Calculated properties

RbAlO2 (rubidium aluminate) (space group Fd-3m, cubic), +2.4% (001) biaxial strain
functional: PET-OMAD-S (machine-learned potential)
mean atomic volume: 16.5 A^3/atom
observed: unstrained RbAlO2 (Fd-3m): volume = 15.47 Å³/atom (diffraction)

ScTaV2Re2 (space group Imm2, orthorhombic), at 4 GPa
functional: CHGNet 0.3.0 (machine-learned potential)
mean atomic volume: 16.0 A^3/atom